At the r2SCAN level, the lithium lanthanum arsenide LiLaAs (P6_3/mmc, hexagonal) shows a mass per unit volume of 5.45 g/cc, a cohesive energy (E_coh) of 4.00 eV atom⁻¹ and a DOS at the Fermi level of 0.35 per eV per atom.
According to r²SCAN+rVV10, Ruddlesden–Popper Cs2SnI2Cl2 (I4/mmm, tetragonal) has a computed energy gap of 1.64 eV. Experimentally, it has a band gap of 2.62 eV.
At the r²SCAN+U level, La2MnPtO6 (P21/c) shows a formation energy from the elements of -2.63 eV atom⁻¹.
According to PBEsol, EuMoO4Cl (P-1, triclinic) has a ΔE(f → empty bands) in the Hubbard-I limit of 8.2 eV.
According to PBE0, the barium zinc fluoride BaZnF4 (Cmc2_1, orthorhombic) has an atomic volume of 15.2 Å³/atom. In experiments on it, the volume is 14.83 Å³/atom (150 K, diffraction).
At the r2SCAN level, HfGe2O6 (P-31m, trigonal) shows an atomic volume of 10.3 Å³/atom.
At the r2SCAN level, the strontium europium uranium oxide SrEuU2O8 (R-3m, rhombohedral) shows a mass per unit volume of 8.65 g/cc, a ΔE vs. competing phases of 7 meV per atom, a cohesive energy (E_coh) of 6.63 eV atom⁻¹ and a DOS at the Fermi level of 0.58 per eV per atom.
According to HSE06, HgIn2SiTe4 (I-42m, tetragonal) has an atomic volume of 31.6 Å³/atom.
According to r²SCAN+rVV10, the cesium iron oxide Cs6Fe4O9 (P1, triclinic) has an atomic volume of 20.4 Å³/atom.
According to r²SCAN+D4, (P2I4)(NH3) (P1, triclinic) has an atomic volume of 27.3 Å³/atom.
According to PBE, CuPO3 (R3, rhombohedral) has a mass per unit volume of 1.24 g/cc, a ΔE vs. competing phases of 42 meV per atom and a cohesive energy (E_coh) of 4.81 eV atom⁻¹.
At the r²SCAN+rVV10 level, the zirconium titanium iodide Zr2TiI6 (R-3m, rhombohedral) shows a total magnetic moment per atom of 0.00 μ_B/atom.